* Ti4InSbN2 (space group P-6m2): MACE-MPA-0 (machine-learned potential) cell volume per atom 14.5 Å³ per atom
* orthorhombic SrI2 (space group Pbca): PET-OMat-S+D3(BJ) (machine-learned potential) cell volume per atom 40.7 Å³ per atom [observed: volume 41.45 Å³/atom (diffraction)]
* rhombohedral Rh3IrCa2 (space group R-3m): r2SCAN meta-GGA cell volume per atom 17.7 Å³ per atom
* cubic RhZrSb (space group F-43m): PET-MAD-S 1.6 (machine-learned potential) cell volume per atom 20.8 Å³ per atom
* monoclinic Sc2SiGeO7 (space group P21): DFT (PBEsol) cell volume per atom 11.8 Å³ per atom
* monoclinic ordered Mg0.125Cd0.625Hg0.25Se (space group Cm): DFT (PBEsol) cell volume per atom 28.1 Å³ per atom
* RhAsP (space group P21/c): HSE06 hybrid DFT cell volume per atom 15.9 Å³ per atom
* orthorhombic ordered Mg0.5Zn0.5S (space group Pnma): PET-OMat-S (machine-learned potential) cell volume per atom 20.5 Å³ per atom